Computed values

## Ag2CuF4 in Cmce, orthorhombic, +0.5% biaxial strain in the (001) plane
r2SCAN meta-GGA results
magnetization M: 0.1 Bohr magnetons per atom

## AlFeMgNb in F-43m, cubic, on the lattice of MgNbRuAl
N12 results
conduction-band effective mass: 0.41 m_0

## CO2 in Pbcn, orthorhombic
HSE06+D3 results
remark: doubtful: two programs disagree under rVV10
cell length a: 4.861 angstrom
b: 6.421 angstrom

## In4PAsSb2 in I-42m
r2SCAN meta-GGA results
volume: 31 Å³ per atom

## FeI4Li in P2/m, monoclinic, spins alternating (100) planes
HSE06 hybrid DFT results
remark: doubtful: a label or description may not fit the structure that was computed
theoretical band gap: 1.1 eV

## Mo2V2STe7 in P3m1, -0.5% uniaxial strain along [0001]
rev-vdW-DF2 results
volume: 24 Å³ per atom

## Fe5GaGeMn in Amm2, orthorhombic
r2SCAN meta-GGA results
magnetization M: 1.8 Bohr magnetons per atom

## KCdCO3F in P-6m2, at 6 GPa
r2SCAN meta-GGA results
theoretical minimum direct band gap: 3.003 eV
experimental value: KCdCO3F (P-6m2) at ambient pressure: optical gap 5.11 eV (powder, diffuse reflectance)

## MnPt7 in Cmmm, orthorhombic, -0.75% biaxial strain in the (001) plane
DFT (PBEsol) results
first-shell Pt bond distance (max.): 2.824 angstrom
(001) out-of-plane strain: 0.965 %

## CdS in R3m, rhombohedral
Stillinger-Weber (force field) results
volume: 25 Å³ per atom
experimental value: CdS (F-43m): volume 24.81 Å³/atom (diffraction)

## Hg4ZnSe4Te in Imm2
PET-OMat-S+D3(BJ) (machine-learned potential) results
formation energy from the elements: -0.2 eV atom⁻¹

## Cu2GeY2 in Cmmm, orthorhombic
SevenNet-0 (machine-learned potential) results
remark: without LO-TO splitting
highest optical phonon frequency at Γ: 195 1/cm

## O49W18 in P2/m, monoclinic
HSE12 results
theoretical band gap: 0.0 eV

## BaCo2Si in P63/mmc, hexagonal, -3.6% biaxial strain in the (0001) plane
PET-OMat-S (machine-learned potential) results
energy relative to the unstrained structure: 35.31 meV/atom
avg. in-plane stress (+ = tension): -8.113 GPa

## SnGe3O8 in C2/m, +1% uniaxial strain along [100]
PET-OMAD-S+D3(BJ) (machine-learned potential) results
energy relative to the unstrained structure: 0.490 meV/atom
uniaxial stress (tension positive): 1.581 GPa

## Ba2Sr2Zn in I4/mmm
PET-MAD-S 1.6 (machine-learned potential) results
formation energy from the elements: -0.1 eV atom⁻¹